Computed values

At the r2SCAN level, HgPt4Te3 [P63/mmc] (remark: with spin-orbit coupling) shows an energy relative to the most stable decomposition products of 83 meV atom⁻¹.

According to r2SCAN, SnBeLiPN₄ [I4̄] has a formation enthalpy of -0.71 eV atom⁻¹.

At the r2SCAN level, NaIr2B2 [I4/mmm] shows a net magnetic moment μ of 0.00 μB per atom.

At the r2SCAN+rVV10 level, the (110) SnNa₂GeP₂ surface [Pmn2₁] shows a surface energy per unit area of 0.72 J m-2.

At the r2SCAN level, the (111̄) SnRu₂Sm₂ surface [C2/c] shows a r2SCAN molecular adsorption energy of N₂ of -1.77 eV.

At the r2SCAN level, Ba6AsH6I3 [R-3m] shows an average volume per atom of 28.4 A^3/atom.

At the r2SCAN level, the (0001) Th₂Sc₃RbSe₆ surface [P3̄m1] shows a work function Φ of 2.00 eV.

According to HSE06, Al₂CuSbTe₂ [I4̄m2] has a calculated minimum direct band gap of 1.48 eV and a calculated Eg (with SOC) of 1.27 eV.

At the PBEsol level, SnSc₃B₅ [P6̄m2] shows an average volume per atom of 12.0 A^3/atom.

According to r2SCAN+rVV10, HgIn2Se4 [Fd-3m] has a bulk elastic modulus of 62 GPa.

At the r2SCAN level, MnFeSi [Pnma] shows a mass per unit volume of 6.28 g/cm³, an energy relative to the most stable decomposition products of -24 meV atom⁻¹, an energy of cohesion of 4.54 eV atom⁻¹ and a N(EF) of 0.29 per eV per atom.

At the r2SCAN+rVV10 level, CoSiTe [Pbca] shows an average volume per atom of 16.7 A^3/atom.

According to r2SCAN, Cr₂GeN [Cmcm] has a shear modulus μ of 82 GPa and an E of 209 GPa.

At the r2SCAN level, the (101) orthorhombic yttrium trifluoride surface shows a surface energy per unit area of 0.65 J m-2.

According to r2SCAN, V₄Si₉ [C222] has an average volume per atom of 12.9 A^3/atom.

At the HSE06 level, Cd2V2O7 [C2/m] shows an average volume per atom of 14.2 A^3/atom. As measured, Cd2V2O7 (P-1) has a volume of 12.79 Å³/atom (296 K, diffraction).

At the r2SCAN level, Ba3Al12Se20 [Pmn21] shows a calculated energy gap of 2.68 eV.

According to r2SCAN, MnLa₃Si₅ [P6̄2m] has a bulk elastic modulus of 86 GPa.

At the r2SCAN level, PaB2C [R-3m] shows a highest magnetic moment on any atom of 0.47 μ_B, a saturation magnetization of 0.00 T, a magnitude of the spin polarisation of the Fermi-level density of states of 0.00 % and an energy advantage of parallel spin alignment over the best alternative arrangement of -5 meV per magnetic atom.

At the HSE06 level, Al₂H₄BC₂P₂O₈(PO₄) [P1̄] shows a net magnetic moment μ of 0.00 μB per atom.

According to r2SCAN+rVV10, a neutral missing strontium atom in Cd₂SrAs₂ [P3̄m1] has a net magnetic moment of the vacancy supercell relative to the pristine supercell of 0.00 μ_B.

At the HSE06 level, kesterite SnCdAg₂Se₄ shows a calculated minimum direct band gap of 0.88 eV.

At the r2SCAN level, Bi₃YO₆ [I4̄2m] shows a mass per unit volume of 7.95 g/cm³, an energy relative to the most stable decomposition products of 15 meV atom⁻¹ and an energy of cohesion of 4.73 eV atom⁻¹.

At the r2SCAN level, Ba₃Ge₄ [Cmcm] shows a mass per unit volume of 5.07 g/cm³, an energy relative to the most stable decomposition products of 42 meV atom⁻¹, an energy of cohesion of 3.73 eV atom⁻¹ and a N(EF) of 0.14 per eV per atom.